monoclinic ScCu$_{2}$InO$_{4}$ (010) surface (C2/m), 6.4 Å slab; MACE-MPA-0 (machine-learned potential); surface energy: 0.89 J/m2
cubic Al (Fm$\bar{3}$m); RPBE+D3; volume: 16.1 Å³/atom; vs experiment: volume = 16.60 Å³/atom (diffraction)
Mn5Si3-type Ti$_{5}$Si$_{3}$, point defect Ga$_{Si}$, substituted fraction x = 1/12; PET-MAD-S 1.6 (machine-learned potential); substitution energy: 0.85 eV
hexagonal Fe$_{6}$PbBi (P$\bar{6}$m2); GGA-PBEsol; lattice constant a: 5.649 Å; lattice constant c: 4.234 Å; density: 10.66 g/cm³; mean distance to the nearest neighbour: 2.514 Å; mean distance from Pb to its 12 nearest neighbours: 2.829 Å
orthorhombic Mg$_{2}$Hg (100) surface (Pnma), 6.1 Å slab; DFT-LDA; surface energy: 1.01 J/m2
rhombohedral InGa$_{2}$Al$_{2}$Sb$_{5}$ (R3m); GGA-PBE; volume: 31.3 Å³/atom
tetragonal KNaGa$_{2}$Te$_{4}$ (I422); GGA-PBEsol; elastic constant C33: 65.77 GPa; elastic constant C44: 11.07 GPa; highest zone-centre vibration of the computed cell: 223.3 cm⁻¹; Poisson's ratio (Hill average): 0.263; longitudinal speed of sound in a polycrystal: 2.818 km/s; transverse speed of sound in a polycrystal: 1.598 km/s
Ni3Al4 (P-1), neutral Ni-on-Al antisite (site 2 of 2), 35-atom cell; r²SCAN; density of states within about 0.4 eV of the Fermi level: 0.530 states/eV per atom
trigonal TiPtSe$_{4}$ (P$\bar{3}$m1), point defect As$_{Se}$ (next to 3 Ti), x_As = 25%; optB88-vdW; density of states within about 0.4 eV of the Fermi level: 0.362 states/eV per atom
monoclinic CaMg$_{2}$I$_{6}$ (C2/m); PBE+D3(BJ); bulk modulus: 16 GPa
rhombohedral NaBiS$_{2}$ (11$\bar{2}$0) surface (R$\bar{3}$m), 8.0 Å slab; r²SCAN; electron affinity: 2.80 eV
trigonal HfZrN$_{2}$ (P$\bar{3}$m1), neutral point defect N$_{i}$, vs. pure elements, 32 atoms/cell; LAK (remark: doubtful: it includes the strain energy of another functional's geometry); defect formation energy: 3.63 eV
rhombohedral TiHfCN (11$\bar{2}$0) surface (R3m), 7.9 Å slab; r²SCAN; density of states within about 0.2 eV of the Fermi level: 0.275 states/eV per atom
cubic In$_{3}$GaP$_{4}$ (P$\bar{4}$3m), neutral point defect H$_{i}$, supercell size: 32 atoms; r²SCAN; largest shift of a host atom: 0.576 Å
In2Al3As2Sb3 (Cm), neutral Al vacancy (site 1 of 3), 30-atom cell, from the pure elements; r²SCAN+D3(BJ) (remark: doubtful: it includes the strain energy of another functional's geometry); defect formation energy: 3.29 eV
rhombohedral MgCd$_{2}$Zn$_{2}$Te$_{5}$ (11$\bar{2}$0) surface (R3m), 4.5 Å slab; r²SCAN; surface energy: 0.24 J/m2
rhombohedral Sn$_{2}$SeTe (R$\bar{3}$m), neutral point defect V$_{Se}$, vs. pure elements, 28 atoms/cell; GGA-PBE (remark: doubtful: it includes the strain energy of another functional's geometry); defect formation energy: 1.57 eV
orthorhombic Li$_{2}$PdO$_{2}$ (010) surface (Immm), 5.7 Å slab; r²SCAN; surface energy: 0.75 J/m2
tetragonal HfTiO$_{4}$ (100) surface (P$\bar{4}$2$_{1}$m), 7.1 Å slab; GGA-PBE; ionization energy: 7.59 eV
L12 Fe$_{3}$Ni; GGA-PBE; net moment: 1.49 μB/atom
trigonal Pt$_{2}$Se$_{3}$Te (P3m1), two-dimensional structure, 3 ML; r²SCAN; density of states within about 0.2 eV of the Fermi level: 0.226 states/eV per atom
rhombohedral W$_{2}$S$_{3}$Se (R3m), neutral point defect V$_{W}$ (next to 6 S), vs. pure elements, 24 atoms/cell; r²SCAN+D3(BJ); defect formation energy: 6.52 eV
monoclinic WMo$_{3}$S$_{8}$ (Cm), two-dimensional structure, 2 ML; r²SCAN+D3(BJ); mean electron mass: 0.42 m_e
trigonal NiSi$_{2}$ (11$\bar{2}$0) surface (P$\bar{3}$m1), 7.1 Å slab; GGA-PBEsol (remark: doubtful); density of states within about 0.2 eV of the Fermi level: 0.326 states/eV per atom
trigonal TaGeSi (0001) surface (P3$_{2}$12), 8.9 Å slab; GGA-PBE (remark: doubtful: it includes the strain energy of another functional's geometry); surface energy: 2.01 J/m2
SnSiGe2 (R3m), (11-20) surface, 8.4 Å film, hydrogen-capped; optB86b-vdW; calculated band gap: 0.91 eV
NiAs-type VP (10$\bar{1}$0) surface (P6$_{3}$/mmc), 5.4 Å slab; PW91; density of states within about 0.2 eV of the Fermi level: 0.962 states/eV per atom
tetragonal LiSbO$_{2}$ (P4mm), two-dimensional structure, 4 ML; r²SCAN+rVV10 (remark: doubtful); ionization energy: 4.89 eV
2H-Ge, point defect As$_{Ge}$, substituted fraction x = 1/36; GGA-PBEsol; substitution energy: 0.45 eV
tetragonal Pb$_{2}$HfTiO$_{6}$ (P4mm); LAK; volume: 13.9 Å³/atom
γ-Li$_{3}$BN$_{2}$, neutral point defect V$_{Li}$ (8-fold site), supercell size: 24 atoms; r²SCAN (remark: doubtful: the moment doesn't fit the electron count, so bands are partly filled on this k-mesh); net spin moment of the cell: 0.502 μB; largest spin moment on one atom: 0.108 μB
B2 NiGa (Pm$\bar{3}$m), point defect Li$_{Ni}$, substituted fraction x = 1/16; MACE-MPA-0 (machine-learned potential); substitution energy: 0.17 eV